According to HSE12, a (110)-oriented slab of CaPdBi (roughly 7 Å in thickness, outermost Ca sites occupied by La) has a theoretical band gap of 0.0 eV.

At the HSE06 hybrid DFT level, Ba₂Ag₃In₆ (101̄0) (space group P6̄2m) (t_film = 14.9 Å) shows a theoretical band gap of 0.0 eV.

At the optB88-vdW level, ZrMoSi (001) (space group Pnma) (t_film = 4.1 Å) shows a theoretical band gap of 0.0 eV.

According to HSE06 hybrid DFT, Ag₂Al (space group Fmmm) has a theoretical band gap of 0.0 eV.

According to HSE06 hybrid DFT, CaHf₂Ir₂ (100) (space group I4/mmm) (t_film = 8.8 Å) has a theoretical band gap of 0.0 eV.

At the HSE06 hybrid DFT level, Yb₂Ni₄AsP₃ (space group Amm2) shows a theoretical band gap of 0.0 eV.

At the HSE06 hybrid DFT level, the (10-10) surface of Ti3Pd3Ge2Si (space group P-62m) (11.3 Å film) shows a theoretical band gap of 0.0 eV.

According to HSE06 hybrid DFT, Zr₃Nb₃Sn₂Pb (space group P6̄2m) has a theoretical band gap of 0.0 eV.

At the HSE06 hybrid DFT level, MgRhCuSn (110) (space group F4̄3m) (t_film = 4.4 Å) shows a theoretical band gap of 0.0 eV.

At the HSE06 hybrid DFT level, a (111)-oriented slab of Mg₈SiSn₃ (roughly 12 Å in thickness, outermost Mg sites occupied by Zn) shows a theoretical band gap of 0.2 eV.

At the PBEsol+SOC level, UIrSn (space group P6̄2m) shows a theoretical band gap of 0.0 eV.

At the HSE06 hybrid DFT level, La₂Cu₆P₃ (101̄0) (space group P6̄2m) (t_film = 18.5 Å) shows a theoretical band gap of 0.0 eV.

According to HSE06 hybrid DFT, Ir₆NiGa₅ (space group Immm) has a theoretical band gap of 0.0 eV.

According to HSE06 hybrid DFT, CdO (110) (space group I4/mcm) (t_film = 10.8 Å) has a theoretical band gap of 1.3 eV. Measurements on bulk CdO (Fm-3m) find an optical gap of 2.5 eV.

At the HSE12 level, AgCl (space group R3m) shows a theoretical band gap of 3.1 eV. In the lab, AgCl (Fm-3m) shows a band gap of 3.0 eV.

According to vdW-DF3-opt1, Sr₂AuZn₃ (space group Imm2) has a theoretical band gap of 0.0 eV.